Computed values

monoclinic C29H23OP (space group Cc, No. 9), pressure: 1 GPa; HSE06+D3(BJ) (remark: without LO-TO splitting); highest phonon wavenumber at q = 0 (without LO–TO splitting) 3259 cm-1
rhombohedral CaZrN2 (space group R-3m, No. 166); DFT (LDA) (remark: without LO-TO splitting); highest phonon wavenumber at q = 0 (without LO–TO splitting) 619 cm-1
trigonal In5BP3Sb3 (space group P3m1, No. 156); SevenNet-0 (machine-learned potential) (remark: without LO-TO splitting); highest phonon wavenumber at q = 0 (without LO–TO splitting) 512 cm-1
cubic RbKZnS (space group F-43m, No. 216); AM05 (remark: without LO-TO splitting); highest phonon wavenumber at q = 0 (without LO–TO splitting) 125 cm-1
rhombohedral Cd2Sn2SSeTe2 (space group R3m, No. 160); PET-OMat-S (machine-learned potential) (remark: without LO-TO splitting); highest phonon wavenumber at q = 0 (without LO–TO splitting) 168 cm-1
hexagonal AgCeCu2 (space group P6_3/mmc, No. 194); MACE-MPA-0 (machine-learned potential) (remark: without LO-TO splitting); highest phonon wavenumber at q = 0 (without LO–TO splitting) 143 cm-1
monoclinic SrSbO3 (space group C2/m, No. 12); MACE-MPA-0 (machine-learned potential) (remark: without LO-TO splitting); highest phonon wavenumber at q = 0 (without LO–TO splitting) 620 cm-1
hexagonal Pd2InTe (space group P-6m2, No. 187); hybrid DFT (HSE06) (remark: without LO-TO splitting); highest phonon wavenumber at q = 0 (without LO–TO splitting) 177 cm-1
BaAu2Ge (space group P63/mmc); SevenNet-l3i5 (machine-learned potential) (remark: without LO-TO splitting); highest phonon wavenumber at q = 0 (without LO–TO splitting) 117 cm-1
monoclinic SrAg2Se2 (space group C2/c, No. 15); DFT-PBEsol (remark: doubtful: it relaxed to a cell whose proportions differ from the given one's by over 8%; without LO-TO splitting); highest phonon wavenumber at q = 0 (without LO–TO splitting) 198 cm-1
tetragonal WMo6 (space group I4/mmm, No. 139); PET-OMat-S (machine-learned potential) (remark: without LO-TO splitting); highest phonon wavenumber at q = 0 (without LO–TO splitting) 253 cm-1
trigonal NiGe4 (space group P3_121, No. 152); SevenNet-l3i5 (machine-learned potential) (remark: without LO-TO splitting); highest phonon wavenumber at q = 0 (without LO–TO splitting) 200 cm-1
monoclinic Mg2ZnAl2 (space group P2/m, No. 10); PET-MAD-S 1.6 (machine-learned potential) (remark: doubtful; without LO-TO splitting); highest phonon wavenumber at q = 0 (without LO–TO splitting) 346 cm-1
tetragonal CdCu2I4 (space group I-42m, No. 121); MACE-MPA-0+D3(BJ) (machine-learned potential) (remark: without LO-TO splitting); highest phonon wavenumber at q = 0 (without LO–TO splitting) 143 cm-1
carbon dioxide phase III, (010) biaxial strain, ε = +2.25%; PET-MAD-S 1.6+D3(BJ) (machine-learned potential) (remark: without LO-TO splitting); highest phonon wavenumber at q = 0 (without LO–TO splitting) 2303 cm-1; vs measured: CO2 (alpha-CO2 (cubic), Pa-3): highest zone-centre phonon 2344 cm⁻¹ (film, 65 K, infrared transmission spectroscopy)
cubic HfPd4Zn (space group F-43m, No. 216); PET-OMat-S (machine-learned potential) (remark: without LO-TO splitting); highest phonon wavenumber at q = 0 (without LO–TO splitting) 333 cm-1
FePt2B (space group Pnma); PET-OMat-S (machine-learned potential) (remark: without LO-TO splitting); highest phonon wavenumber at q = 0 (without LO–TO splitting) 551 cm-1
rhombohedral Na2PdBr6 (space group R-3, No. 148); PET-MAD-S 1.6+D3(BJ) (machine-learned potential) (remark: without LO-TO splitting); highest phonon wavenumber at q = 0 (without LO–TO splitting) 255 cm-1
MnAg3Zn4 (space group P4/mmm); MACE-MPA-0 (machine-learned potential) (remark: without LO-TO splitting); highest phonon wavenumber at q = 0 (without LO–TO splitting) 203 cm-1
PoBiBr (space group P3m1); PET-MAD-S 1.6+D3(BJ) (machine-learned potential) (remark: without LO-TO splitting); highest phonon wavenumber at q = 0 (without LO–TO splitting) 142 cm-1
Fe3Au5 (space group Cmmm); PET-OMat-S (machine-learned potential) (remark: without LO-TO splitting); highest phonon wavenumber at q = 0 (without LO–TO splitting) 195 cm-1
TiTa3CN3 (space group P3m1); MACE-MPA-0 (machine-learned potential) (remark: without LO-TO splitting); highest phonon wavenumber at q = 0 (without LO–TO splitting) 555 cm-1
orthorhombic Ti2Ir7 (space group Fmmm, No. 69); DFT-PBEsol (remark: without LO-TO splitting); highest phonon wavenumber at q = 0 (without LO–TO splitting) 322 cm-1
tetragonal Na4UO5 (space group I4/m, No. 87); DFT-PBEsol (remark: without LO-TO splitting); highest phonon wavenumber at q = 0 (without LO–TO splitting) 668 cm-1
C10H2Cl2O2S2 (space group P21/c), at 2 GPa; PET-OMat-S+D3(BJ) (machine-learned potential) (remark: without LO-TO splitting); highest phonon wavenumber at q = 0 (without LO–TO splitting) 3209 cm-1
tetragonal AgIn3P2Se2 (space group P-4m2, No. 115); MACE-MPA-0 (machine-learned potential) (remark: without LO-TO splitting); highest phonon wavenumber at q = 0 (without LO–TO splitting) 312 cm-1
orthorhombic SiI3At (space group Pmn2_1, No. 31); PET-MAD-S 1.6+D3(BJ) (machine-learned potential) (remark: without LO-TO splitting); highest phonon wavenumber at q = 0 (without LO–TO splitting) 401 cm-1
rhombohedral C3H12GaN (space group R3m, No. 160), pressure: 2 GPa; HSE06+D3 (remark: without LO-TO splitting); highest phonon wavenumber at q = 0 (without LO–TO splitting) 3160 cm-1
tetragonal rubidium uranate (space group I4/mmm, No. 139); r2SCAN+D3(BJ) (remark: without LO-TO splitting); highest phonon wavenumber at q = 0 (without LO–TO splitting) 678 cm-1
tetragonal VNi (space group P4/mmm, No. 123); HISS (remark: without LO-TO splitting); highest phonon wavenumber at q = 0 (without LO–TO splitting) 309 cm-1
HgZn2Te3 (space group Imm2); DFT-PBEsol (remark: without LO-TO splitting); highest phonon wavenumber at q = 0 (without LO–TO splitting) 184 cm-1
tetragonal ScMn2Ga4 (space group I4/mmm, No. 139); MACE-MPA-0 (machine-learned potential) (remark: without LO-TO splitting); highest phonon wavenumber at q = 0 (without LO–TO splitting) 277 cm-1